HSE06@PBE predicts that SnHfSiO6 (P2, #3) (+2% biaxial strain in the (001) plane, other dimensions held) has a calculated bandgap energy of 4.91 eV.

B3LYP gives SrSnS2 (P2_1/c, #14) a calculated bandgap energy of 2.40 eV.

DFT-PBEsol gives PtNiGe2 (Pmc21) (-3% uniaxial strain along [001]) a calculated bandgap energy of 0.00 eV.

GW (G₀W₀@PBE) predicts that zinc-blende magnesium selenide (F-43m, #216) has a calculated bandgap energy of 4.03 eV. When MgSe (F-43m) is measured, the band gap is 4.05 eV (zinc blende, 300 K).

DFT-r2SCAN predicts that HfWO4 (Pc, #7) (+1.6% biaxial strain in the (010) plane) has a calculated bandgap energy of 0.00 eV.

vdW-DF-C09 predicts that anatase TiO2 (I41/amd) has a calculated bandgap energy of 2.09 eV. When it is measured, the band gap is 3.3 eV (anatase, powder, UV-vis diffuse reflectance).

DFT-PBEsol gives Sn2GeTe3 (P-3m1, #164) (+2% biaxial strain in the (0001) plane, other dimensions held) (remark: doubtful: the gap is so narrow that the bands may be crossed or inverted) a calculated bandgap energy of 0.04 eV.

PBE+D3(BJ) gives HfTi4Se10 (P-3m1, #164) (+0.75% uniaxial strain along [1-100]) a calculated bandgap energy of 0.00 eV.

GFN1-xTB (tight binding) predicts that GeSi4 (R3m, #160) has a calculated bandgap energy of 0.43 eV. In the lab, Si0.8Ge0.2 (alloy, amorphous) shows an optical gap of 1.62 eV (film, hydrogenated (a-Si1-xGex:H), glow discharge).

PBEsol+D3(BJ)+SOC predicts that gallium(III) sulfide (Imm2, #44) (at 2 GPa) has a calculated bandgap energy of 1.59 eV. As measured, Ga2S3 (Cc) at ambient pressure has a band gap of 3.4 eV.

HSE06@PBE predicts that Mg2ZnO3 (Pmmm, #47) (at 6 GPa) has a calculated bandgap energy of 4.54 eV.

GFN1-xTB (tight binding) gives SnSi5C6 (Pm, #6) (-1.5% biaxial strain in the (001) plane) a calculated bandgap energy of 1.61 eV.

HSE06@PBE gives cubic spinel zinc indate (-1.2% uniaxial strain along [001]) a calculated bandgap energy of 2.64 eV.

DFT-r2SCAN gives Ti3IrSi4 (Pm) (-0.8% biaxial strain in the (001) plane) a calculated bandgap energy of 0.00 eV.

DFT-r2SCAN predicts that cubic zinc sulfide has a calculated bandgap energy of 2.57 eV. Experiment gives ZnS (F-43m) a band gap of 3.66 eV (zincblende, 300 K, direct).

AM05 gives TiMo (R-3m, #166) a calculated bandgap energy of 0.00 eV.